Computed values

[QSGW] rock-salt BaTe (space group Fm-3m), on the r2SCAN+rVV10 structure: calculated smallest valence-to-conduction band separation at the same k-point = 3.93 eV
[rev-vdW-DF2] rhenium chloride ReCl3 (space group R-3m): calculated smallest valence-to-conduction band separation at the same k-point = 0.94 eV
[evGW0] cadmium tin oxide Cd2SnO4 (space group Pbam), at the r²SCAN equilibrium geometry: calculated smallest valence-to-conduction band separation at the same k-point = 2.35 eV
[QSGW with the vertex] CsSbS2 (space group P21/c), based on the r²SCAN-rVV10 crystal structure: calculated smallest valence-to-conduction band separation at the same k-point = 3.45 eV
[SCAN] cesium tin iodide Cs2SnI6 (space group Fm-3m): calculated smallest valence-to-conduction band separation at the same k-point = 0.37 eV
[DFT-HSE06] HgIn2S4 thiospinel: calculated smallest valence-to-conduction band separation at the same k-point = 1.72 eV [experimental value: smallest direct gap 1.75 eV (optical reflection)]
[PBE0] orthorhombic SiSe2: calculated smallest valence-to-conduction band separation at the same k-point = 4.23 eV
[evGW0] α-Bi2O3 (space group P21/c), at the r²SCAN equilibrium geometry: calculated smallest valence-to-conduction band separation at the same k-point = 3.84 eV [experimental value: Bi2O3 (β, tetragonal, P-421c): band gap 2.58 eV]
[G0W0@PBE] rubidium indium sulfide RbInS2 (space group C2/c), based on the r²SCAN-rVV10 crystal structure: calculated smallest valence-to-conduction band separation at the same k-point = 3.67 eV
[OFR2] orpiment (As2S3): calculated smallest valence-to-conduction band separation at the same k-point = 2.13 eV [experimental value: As2S3 (phase not stated): smallest direct gap 2.8 eV (single crystal, absorption)]
[G0W0@r2SCAN] CsBa2SnS4Cl (space group P21/c), based on the r²SCAN-rVV10 crystal structure: calculated smallest valence-to-conduction band separation at the same k-point = 4.51 eV
[DFT-HSE06] SrSeO4 (space group P21/c), at the r²SCAN equilibrium geometry: calculated smallest valence-to-conduction band separation at the same k-point = 5.99 eV
[B3LYP] silver iodide AgI (space group F-43m): calculated smallest valence-to-conduction band separation at the same k-point = 2.75 eV [experimental value: band gap 2.8 eV (zincblende)]
[r2SCANh] Cu2ZnSnS4 (space group I-4), on the r2SCAN structure: calculated smallest valence-to-conduction band separation at the same k-point = 1.13 eV
[DFT-HSE06] pyrite-type MnTe2 (space group Pa-3): calculated smallest valence-to-conduction band separation at the same k-point = 0.91 eV
[HISS] vacancy-ordered double perovskite Cs2SnBr6, based on the r²SCAN-rVV10 crystal structure: calculated smallest valence-to-conduction band separation at the same k-point = 2.81 eV
[r2SCAN+rVV10, corrected for spin-orbit coupling] Pr2Te4O11 (space group C2/c) (remark: 4f levels left out): calculated smallest valence-to-conduction band separation at the same k-point = 3.91 eV
[HLE17] strontium cadmium antimonide SrCd2Sb2 (space group P-3m1), based on the r²SCAN-rVV10 crystal structure: calculated smallest valence-to-conduction band separation at the same k-point = 0.42 eV
[G0W0@HSE06] cesium bismuth telluride CsBi4Te6 (space group C2/m), based on the r²SCAN-rVV10 crystal structure: calculated smallest valence-to-conduction band separation at the same k-point = 0.83 eV [experimental value: band gap 0.1 eV (powder, 295 K, infrared diffuse reflectance)]
[B3LYP] Pd3P2S8 (space group P-3m1): calculated smallest valence-to-conduction band separation at the same k-point = 3.06 eV
[DFT-HSE06] Ca4GdO(BO3)3 (space group Cm): calculated smallest valence-to-conduction band separation at the same k-point = 6.12 eV
[r2SCAN0] strontium tin selenide SrSn2Se4 (space group Fdd2) (remark: it relaxed far from the starting structure): calculated smallest valence-to-conduction band separation at the same k-point = 2.94 eV
[B3LYP] Li2CdGeS4 (space group Pmn21): calculated smallest valence-to-conduction band separation at the same k-point = 3.57 eV [experimental value: band gap 3.1 eV]
[G0W0@PBE] silver cadmium gallium sulfide AgCd2GaS4 (space group Pmn21), at the r²SCAN equilibrium geometry: calculated smallest valence-to-conduction band separation at the same k-point = 2.13 eV [experimental value: band gap 2.28 eV (single crystal, 297 K, optical absorption edge)]
[MS2] NaB3O5 (space group P21/c): calculated smallest valence-to-conduction band separation at the same k-point = 5.70 eV
[G0W0@PBE] CsNbB2O6 (space group Pmn21), at the r²SCAN equilibrium geometry: calculated smallest valence-to-conduction band separation at the same k-point = 5.95 eV
[HLE17] sodium boride NaB15 (space group Imma), at the r²SCAN equilibrium geometry: calculated smallest valence-to-conduction band separation at the same k-point = 0.47 eV
[HSE06 with spin-orbit coupling] B1 LiH, at the r²SCAN equilibrium geometry: calculated smallest valence-to-conduction band separation at the same k-point = 3.97 eV
[DFT-HSE06] tolbachite (CuCl2): calculated smallest valence-to-conduction band separation at the same k-point = 3.04 eV
[HSEsol] double perovskite Ba2CoWO6: calculated smallest valence-to-conduction band separation at the same k-point = 3.26 eV
[G0W0@r2SCAN] thio-LISICON Li4GeS4, at the r²SCAN equilibrium geometry: calculated smallest valence-to-conduction band separation at the same k-point = 4.63 eV [experimental value: band gap 4.13 eV (orthorhombic)]
[DFT-HSE06] potassium indium selenide KInSe2 (space group C2/c): calculated smallest valence-to-conduction band separation at the same k-point = 2.50 eV [experimental value: KInSe2 (C2/c): band gap 2.71 eV (film, UV/visible spectroscopy)]